r2SCAN+rVV10 run on ordered CuBr0.5Cl0.5 (space group I-42d, no. 122) finished: calculated band gap = 0.93 eV
r²SCAN run on SnCuY (space group P63mc, no. 186) finished: volume = 21.5 Å³/atom
PBEsol+DMFT at 600 K with a fixed double counting run on MnScAs (space group P-62m, no. 189), double counting: fixed, kelvin: 600 finished: magnetic ions' share of the states at the poorer edge of the gap by DMFT, taken as 0 if there is no gap or a wide band sets it = 0.0 %
VASP (PBEsol with hybrid band edges) run on WS2:Nb ([Nb] = 10^20.62 cm⁻³, growth temperature 600 °C, anion share 0.1) finished: log10 of the holes per cm³ = 20.62, acceptor level = 0.186 eV, supersaturation = 0.651 eV
r2SCAN+rVV10 run on ordered Cd0.5Zn0.5O(112) slab (space group I-42d, no. 122) finished: surface energy = 1.39 J/m2
Our DFT code (r2SCAN) run on (2/3 CH3 + 1/3 SiH3)/Ge(111) (ε = −1%) finished: ionisation potential = 3.85 eV
r²SCAN run on Li7Mg2Ga7O16 (space group P2/m) finished: formation energy = -2.27 eV/atom
r²SCAN run on Fe2Gd2I (space group P-6m2, no. 187) (remark: the magnetic order is undecided) finished: net magnetic moment = 2.29 μB/atom
r²SCAN run on Zn4Cu4La3 (space group Immm, no. 71) finished: volume = 19.5 Å³/atom
RPBE run on +2%-strained Rh/Ir(111) at 200 °C finished: d-band centre = -1.70 eV, lowest exchange energy with the second layer = 0.14 eV, CO adsorption energy = -1.64 eV
r²SCAN run on BaLiP (space group P-6m2, no. 187) finished: net magnetic moment = 0.00 μB/atom
PBE run on Al2Ba(10-11) slab (space group P6/mmm, no. 191) finished: work function = 3.08 eV
r2SCAN+rVV10 run on Ga2BaGeSe6 (space group P1, no. 1), neutral Va_Se center finished: change of the net moment by a vacancy = 0.00 μB
r2SCAN+rVV10 run on PbBaLi2S4 (space group I-42m, no. 121) finished: density = 4.19 g/cm³, energy above competing phases = 68 meV/atom, cohesive energy = 3.91 eV/atom
r²SCAN run on Ni2ScEr2 (space group P4/mbm, no. 127) finished: density = 8.31 g/cm³, energy above competing phases = 40 meV/atom, states at Fermi level = 0.72 per eV per atom
r²SCAN run on Al2PtIr4Zr (space group P4/mmm, no. 123) finished: calculated band gap = 0.00 eV
r2SCAN+rVV10 run on CsHf3ZrN5 (space group P63mc) finished: density = 10.03 g/cm³, energy above competing phases = 29 meV/atom, cohesive energy = 6.82 eV/atom, states at Fermi level = 0.06 per eV per atom
r²SCAN run on CaThGe3 (space group Pmmn) finished: net magnetic moment = 0.00 μB/atom
r²SCAN run on pyrochlore Ca2Sb2O7 finished: net magnetic moment = 0.00 μB/atom
PBEsol run on GaAs strained by −1% and capped with AlInP2, cation layer first finished: size of the barrier's strain = 1.24 %
r2SCAN+rVV10 run on In2PdLi(110) slab (space group Fm-3m, no. 225) finished: work function = 3.85 eV
at 2090 nm, r2SCAN carried to HSE06's gap by Miller's rule run on KGeSiH (space group P3m1, no. 156), wavelength: 2090 finished: largest phase-matched effective d at 2090 nm = 12.95 pm/V, phase-matched d²/n³ at 2090 nm = 6.55 pm²/V², powder's d at 2090 nm = 11.85 pm/V, largest d for like polarisations at 2090 nm = 16.11 pm/V
r²SCAN run on D022 Pd3Ta (space group I4/mmm, no. 139) finished: calculated band gap = 0.00 eV
DD-r2SCANH run on β-Li3PO4 (space group Pmn21) finished: calculated band gap = 10.64 eV; vs lab value: Li3PO4 (Pnma): optical gap = 8.37 eV (single crystal, 78 K, optical absorption edge at K = 100 cm-1)
VASP (PBEsol) run on MoS2 doped to 10^20.62 cm⁻³ with phosphorus and grown at 1100 °C in 10^0 bar of hydrogen with the anion chemical potential a fraction 0.75 of the way from the anion-poor to the anion-rich limit (remark: hydrogen from H2 or its compound with the anion, whichever gives it the lower chemical potential; in holes, at the solubility limit) finished: log10 of the doping limit per cm³ = 18.26
r²SCAN run on Sn3CuRu2Nb3(010) slab (space group Imm2, no. 44), alternate slab termination (remark: may be polar) finished: surface energy = 1.97 J/m2
r2SCAN+rVV10 run on Cu2RbI3 (space group Cmcm, no. 63) finished: volume = 33.0 Å³/atom
PBE run on BiBa2Sb2(110) slab (space group Immm, no. 71) finished: work function = 3.69 eV
r2SCAN+rVV10 run on Sn2Zr2S7 (space group R-3m, no. 166) finished: calculated band gap = 0.00 eV
r²SCAN run on Au5Rb(30-31) slab (space group P6/mmm, no. 191) finished: surface energy = 0.69 J/m2
r2SCAN+rVV10 run on 2H-TaS2 finished: net magnetic moment = 0.00 μB/atom
r²SCAN run on PaRbO3 (space group R-3m, no. 166) finished: density = 5.92 g/cm³, energy above competing phases = 215 meV/atom, cohesive energy = 6.24 eV/atom